Simulation summary

niobium(IV) selenide [P6₃/mmc, no. 194], rhenium dopant on a niobium site (Re_{Nb}) (site 1 of 2), substitution level 1/12; rVV10 (remark: doubtful: a reported test of magnetic order or of stability may not show what is said of it); density of states within about 0.4 eV of the Fermi level: 0.601 states/eV per atom
BaInTeO₆ [P312, no. 149]; r²SCAN; density of states within about 0.4 eV of the Fermi level: 0.714 states/eV per atom
L12 Ni3Fe [Pm-3m], Ga substituting for Fe, 1 in 8; r²SCAN; density of states within about 0.4 eV of the Fermi level: 0.584 states/eV per atom; spin polarisation near the Fermi level: -52.16 %; net spin moment of the cell: 37.86 μB; largest spin moment on one atom: 3.209 μB
ordered Mg₂.₅Cd₀.₅La₄Ge [I4/mmm, no. 139]; SG4; density of states within about 0.4 eV of the Fermi level: 0.949 states/eV per atom; energy of mixing from Mg3La4Ge and Cd3La4Ge in the P4/mmm structure: -0.165 meV/atom
Ti₃Nb₂Al₂C₃ [R3m, no. 160], zirconium dopant on a niobium site (Zr_{Nb}) (site 2 of 2), 16.7% Zr-doped; r²SCAN; density of states within about 0.4 eV of the Fermi level: 0.340 states/eV per atom
Hf2TiPt2Ni2As4 [Pm], Pd substituting for Ni (9-fold site), 1 in 6; r²SCAN; density of states within about 0.4 eV of the Fermi level: 0.328 states/eV per atom
MgV₂O₄ [I4₁/amd, no. 141], cobalt dopant on a vanadium site (Co_{V}), substitution level 1/8; GGA-PBEsol; density of states within about 0.4 eV of the Fermi level: 0.671 states/eV per atom; spin polarisation near the Fermi level: -13.71 %; net spin moment of the cell: 1.197 μB; largest spin moment on one atom: 2.331 μB
Sn₂Ge₅ [P1, no. 1], neutral germanium antisite on the tin site (Ge_{Sn}) (site 2 of 4), supercell size: 28 atoms; r²SCAN; density of states within about 0.4 eV of the Fermi level: 0.045 states/eV per atom
B20 nickel monosilicide, magnesium dopant on a silicon site (Mg_{Si}), substitution level 1/16; MS-PBEl; density of states within about 0.4 eV of the Fermi level: 0.309 states/eV per atom
ScZrZn₂ [P4/mmm, no. 123], neutral vacancy on the scandium sublattice (V_{Sc}), supercell size: 32 atoms; HSE06; density of states within about 0.4 eV of the Fermi level: 0.609 states/eV per atom
Mg₂Pd₈Zn [Cmmm, no. 65], cadmium dopant on a magnesium site (Cd_{Mg}), substitution level 1/6; HSE06; density of states within about 0.4 eV of the Fermi level: 0.527 states/eV per atom
Sn5Ge7 [P2]; MS-B86bl; density of states within about 0.4 eV of the Fermi level: 0.077 states/eV per atom
Y₄SiPTe₂ [P2/m, no. 10], neutral vacancy on the yttrium sublattice (V_{Y}) (next to 2 P, 1 Si and 3 Te), supercell size: 32 atoms; r2SCAN+SOC; density of states within about 0.4 eV of the Fermi level: 0.166 states/eV per atom
La₃Co₃Ni₃As₅P [P2, no. 3], dopants on mutually distant sites; HISS; density of states within about 0.4 eV of the Fermi level: 0.329 states/eV per atom
La₄Pt [I4/m, no. 87], neutral hydrogen interstitial (Hᵢ), supercell size: 25 atoms; HSE06; density of states within about 0.4 eV of the Fermi level: 0.971 states/eV per atom
Ba₆Os₂N₆O [R3̄, no. 148], neutral lithium interstitial (Liᵢ), supercell size: 30 atoms; GGA-PBEsol (remark: doubtful); density of states within about 0.4 eV of the Fermi level: 0.528 states/eV per atom; net spin moment of the cell: 1.803 μB
Nb₄Pd₅ [I4/mmm, no. 139], neutral vacancy on the palladium sublattice (V_{Pd}) (next to 4 Nb and 8 Pd), supercell size: 27 atoms; r2SCAN+SOC; density of states within about 0.4 eV of the Fermi level: 0.800 states/eV per atom
UPtAl [P6̄2m, no. 189]; rVV10; density of states within about 0.4 eV of the Fermi level: 1.609 states/eV per atom; spin polarisation near the Fermi level: 61.96 %; largest spin moment on one atom: 1.758 μB; vs experimental value: ordered moment = 1.16 μB (for U, 2 K, polarized neutron diffraction)
Ti₂NbSi₆ [C222, no. 21], bismuth dopant on a silicon site (Bi_{Si}) (14-fold site), substitution level 1/24; rMS-RPBEl; density of states within about 0.4 eV of the Fermi level: 0.309 states/eV per atom
ZrTa₂Nb₃ [P4/mmm, no. 123]; optB88-vdW; density of states within about 0.4 eV of the Fermi level: 1.453 states/eV per atom
CrRh₂Se₄ [P1̄, no. 2], manganese dopant on a rhodium site (Mn_{Rh}), substitution level 1/8; GGA-PBEsol; density of states within about 0.4 eV of the Fermi level: 0.590 states/eV per atom; spin polarisation near the Fermi level: -0.33 %; net spin moment of the cell: 4.117 μB; largest spin moment on one atom: 3.391 μB
Sc₅Ga₂Sn [Fmmm, no. 69], zinc dopant on a tin site (Zn_{Sn}), substitution level 1/4; GGA-PBEsol; density of states within about 0.4 eV of the Fermi level: 1.136 states/eV per atom
Ta₃TiMo₂Pt₂ [I4mm, no. 107]; HSE06; density of states within about 0.4 eV of the Fermi level: 0.569 states/eV per atom
A15 Nb₃Si, rhenium dopant on a niobium site (Re_{Nb}), substitution level 1/24; SCAN+rVV10; density of states within about 0.4 eV of the Fermi level: 0.930 states/eV per atom